CHGNet 0.3.0 (machine-learned potential) predicts that ZrHfGe2O8 [C222, orthorhombic] has a VRH shear modulus G of 41.22 GPa, a modulus of elasticity (Hill average) of 114.2 GPa, a ν (Hill average) of 0.386, a longitudinal wave speed cL in a polycrystal of 6.134 km s⁻¹, a polycrystalline transverse sound velocity of 2.648 km s⁻¹ and a Debye temperature derived from elastic moduli of 381.0 K.
GGA-PBE predicts that wurtzite InP [P63mc] has a min. optical phonon freq. at Γ (imag. as negative) of 52.11 cm-1.
GGA-PBE gives NbVO4 [Cmmm, orthorhombic] (remark: doubtful: it includes the strain energy of another functional's geometry) an E_form of -2.47 eV atom⁻¹.
Experiment gives NaBiS2 (alloy, Fm-3m) a band gap of 1.4 eV (nanostructure, optical absorption). GGA-PBE predicts that sodium bismuth sulfide [R-3m, rhombohedral] (-1% biaxial strain parallel to (0001)) has a calculated bandgap energy of 1.53 eV.
GGA-PBE predicts that BeCd2HgTe4 [Pm] has a directionally averaged hole effective mass (harmonic mean) of 0.143 mₑ.
When Ge (Fd-3m) is measured, the volume is 22.63 Å³/atom (298 K, diffraction). RPBE predicts that α-germanium has an average volume per atom of 24.6 Å3/atom.
PBE0@PBE gives Mg3CTe [Pm-3m, cubic] (+1.6% biaxial strain parallel to (001)) a calculated smallest valence-to-conduction band gap at the same k-point of 1.967 eV.
GGA-PBEsol gives Ti2BiLaO6 [P4/mmm, tetragonal] (P = 8 GPa) a density of states N(E) averaged over approximately EF ± 0.2 eV of 0.565 states/eV per atom.
GGA-PBE gives Ti2Hf3N5 [R-3m, rhombohedral] a density of states N(E) averaged over approximately EF ± 0.2 eV of 0.325 states/eV per atom.
When PbTe (Fm-3m) at ambient pressure is measured, the volume is 33.60 Å³/atom (diffraction). GGA-PBEsol predicts that rock-salt lead telluride (P = 1.5 GPa) has an average volume per atom of 32.4 Å3/atom.
rev-vdW-DF2 predicts that Mo3WTe8 [Imm2] (+1% biaxial strain in the (010) plane) has a calculated bandgap energy of 0.68 eV.
SevenNet-l3i5+D3(BJ) (machine-learned potential) gives GaIn2ScO6 [R3, rhombohedral] (uniaxial strain ε = -1% along [1-100]) an average volume per atom of 11.9 Å3/atom.
GGA-PBEsol predicts that Ga2InP3 [I-4m2, tetragonal] (uniaxial strain ε = -3.6% along [100]) (remark: doubtful) has a mean electronic dielectric constant ε∞ of 10.85 and a static refractive index n(0) averaged over directions of 3.293.
GGA-PBE predicts that NbTaO5 [P21/m, monoclinic] (-0.8% biaxial strain parallel to (001)) has an average volume per atom of 14.1 Å3/atom.
DFT-LDA predicts that a sheet of HfSnS4 (on the lattice of TiSnS4) has an average nearest-neighbour interatomic distance of 2.498 Å, a z_max − z_min of the atomic positions of 3.005 Å and an avg. NN distance at the Hf site (6 neighbors) of 2.508 Å.
GGA-PBE predicts that SnTaSr2O6 [C2/m, monoclinic] has a density of states N(E) averaged over approximately EF ± 0.2 eV of 0.219 states/eV per atom.